According to DFT-PBEsol, Y2NiN2 (space group I4/mmm) has a theoretical band gap of 0.00 eV.
According to DFT-r2SCAN, Mg$_{2}$GaPN$_{4}$ (space group Pmn2$_{1}$) (-1.6% equibiaxial strain in (001)) has a cell volume per atom of 10.7 Å^3/atom.
At the HSE06+D3 level, Sb$_{2}$Se$_{2}$Te (space group R$\bar{3}$m) (+1.5% [11$\bar{2}$0]/[0001] shear strain) shows a theoretical direct gap E$_{g}$,dir of 0.892 eV, a strain energy per atom of 0.076 meV atom⁻¹ and a τ$_{shear}$ of 0.199 GPa.
At the Stillinger-Weber (force field) level, CdHg$_{5}$S$_{2}$Se$_{4}$ (space group P1) (+0.5% equibiaxial strain in (001)) shows a cell volume per atom of 27.2 Å^3/atom.
At the DFT-HSE06 level, Ag$_{2}$HgSnSe$_{3}$S (space group Cm) shows an average electron effective mass of 0.08 mₑ.
At the DFT-PBEsol level, BaSr$_{2}$PbSb$_{2}$O (space group I4mm) (remark: doubtful: the cell and its end members may not have kept one structure) shows a mixing energy relative to BaSr$_{3}$Sb$_{2}$O and BaPb$_{3}$Sb$_{2}$O in the I4mm structure of -37.29 meV atom⁻¹.
At the DFT-PBEsol level, ordered YGa$_{0.5}$Al$_{0.5}$ (space group Fm$\bar{3}$m) shows a ΔE$_{f}$ of -0.53 eV atom⁻¹.
According to DFT-HSE06, Mo$_{2}$PtNi (space group Pmmm) (remark: doubtful: it includes the strain energy of another functional's geometry) has a ΔE$_{f}$ of -0.09 eV atom⁻¹.
According to SOGGA11, ZnIn2SnP4 (space group I-42m) has a hole conductivity effective mass (directional harmonic mean) of 0.122 mₑ.
At the DFT-r2SCAN level, PdNb$_{2}$S$_{4}$TeSe (space group Cm) shows a density of states N(E) averaged over approximately E$_{F}$ ± 0.4 eV of 0.163 states/eV per atom.
According to DFT-r2SCAN, YAP (yttrium monoaluminate) (-0.8% equibiaxial strain in (001)) (remark: without LO-TO splitting) has an ω$_{max}$(Γ) of 752 cm-1.
At the DFT-PBEsol level, CuIrSnS4 (space group Imma) shows a theoretical direct gap E$_{g}$,dir of 0.675 eV.
At the DFT-PBEsol level, RbCd$_{5}$ (space group P6/mmm) shows a minimum optical phonon frequency ω$_{min}$ at the Γ point (imaginary modes negative) of 51.01 cm-1, a phonon-induced electrical resistivity parallel to the basal plane at 300 K of 54.55 uOhm cm, a phonon-induced electrical resistivity in the c direction at 300 K of 13.92 uOhm cm, a λ of 0.845 and a mean free path of electrons at 300 K of 5.881 nm.
According to DFT-r2SCAN, ordered Mg$_{0.25}$Cd$_{0.25}$Zn$_{0.5}$S (space group Amm2) has an average electron effective mass of 0.22 mₑ.
According to BEEF-vdW, titanium trialuminide (space group P6$_{3}$/mmc) has a density of states N(E) averaged over approximately E$_{F}$ ± 0.2 eV of 0.624 states/eV per atom and a ΔE relative to I4/mmm of 76.76 meV atom⁻¹.
At the MACE-MPA-0 (machine-learned potential) level, Mg2CdZn3S6 (space group P3m1) (remark: without LO-TO splitting) shows an ω$_{max}$(Γ) of 323 cm-1.
At the MACE-MPA-0+D3(BJ) (machine-learned potential) level, ordered Ga$_{0.5}$Al$_{0.5}$BP$_{2}$ (space group Amm2) shows a K$_{0}$ of 96 GPa.
According to DFT-PBEsol, Pd$_{7}$PtIn$_{4}$ (space group P$\bar{1}$) has a polycrystalline longitudinal elastic wave velocity v$_{l}$ of 4.424 km s⁻¹, a transverse wave speed c$_{T}$ in a polycrystalline solid of 2.135 km s⁻¹ and a Debye temperature from elastic constants of 282.4 K.
According to DFT (LDA), SrCaCd (space group P4/nmm) has a density of states N(E) averaged over approximately E$_{F}$ ± 0.2 eV of 1.137 states/eV per atom.
At the DFT-r2SCAN level, HgBiSbF8 (space group Cm) shows an average distance between Sb and its 8 nearest neighbours of 2.435 Å.
At the MACE-MPA-0 (machine-learned potential) level, Mg2ZnCd2S2Te3 (space group Cm) shows a K$_{0}$ of 39 GPa.
According to DFT-r2SCAN, Sr$_{2}$CdAs$_{2}$ (space group Cmc2$_{1}$) has a cell volume per atom of 29.0 Å^3/atom. Experiment gives it a volume of 28.52 Å³/atom (150 K, diffraction).
At the DFT-PBEsol level, MgSnSSe (space group C2/m) shows a cell volume per atom of 22.1 Å^3/atom.
At the rVV10 level, HfSe3 (space group P21/m) (+2.25% shear strain between [100] and [010]) (remark: doubtful: the smearing may have much effect on the result; without LO-TO splitting) shows an ω$_{max}$(Γ) of 258 cm-1. As measured, unstrained HfSe3 (type B, P21/m) has a highest zone-centre phonon of 296 cm⁻¹ (Ag diatomic stretching mode, Raman scattering).
According to DFT-HSE06, Ti2WC2 (space group R3m) has a theoretical band gap of 0.00 eV.
According to r2SCAN+SOC, SrLa2SnO6 (space group R-3) (-1.5% uniaxial strain along [11-20]) has a strain energy per atom of 1.623 meV atom⁻¹ and a σ (uniaxial, tension positive) of -2.186 GPa.
According to optB86b-vdW, Sn$_{6}$STe$_{5}$ (space group P$\bar{3}$m1) (remark: doubtful: it includes the strain energy of another functional's geometry) has a ΔE$_{f}$ of -0.36 eV atom⁻¹.
According to GAM, manganese monoselenide (space group Cmc2$_{1}$) has a largest atomic spin magnetic moment of 4.415 Bohr magnetons.
At the DFT-PBEsol level, Zr$_{2}$TiNbGe$_{2}$ (space group P$\bar{4}$m2) shows a density of states N(E) averaged over approximately E$_{F}$ ± 0.2 eV of 0.601 states/eV per atom, a polycrystalline shear modulus in the Voigt-Reuss-Hill approximation of 68.86 GPa, a Young's modulus E in the Hill approximation of 178.9 GPa, an elastic modulus C$_{11}$ of 194.3 GPa, an elastic modulus C$_{12}$ of 156.8 GPa and an elastic modulus C$_{13}$ of 82.84 GPa.
According to DFT (LDA), CaLa$_{2}$VO$_{6}$ (space group R$\bar{3}$) has a largest atomic spin magnetic moment of 0.871 Bohr magnetons.
At the MS-PBEl level, AlB$_{3}$N$_{3}$Sb (space group R3m) shows a ΔE$_{f}$ of -0.15 eV atom⁻¹.
At the r2SCAN+SOC level, ZrAgIn (space group Cmcm) shows a density of states N(E) averaged over approximately E$_{F}$ ± 0.4 eV of 0.642 states/eV per atom.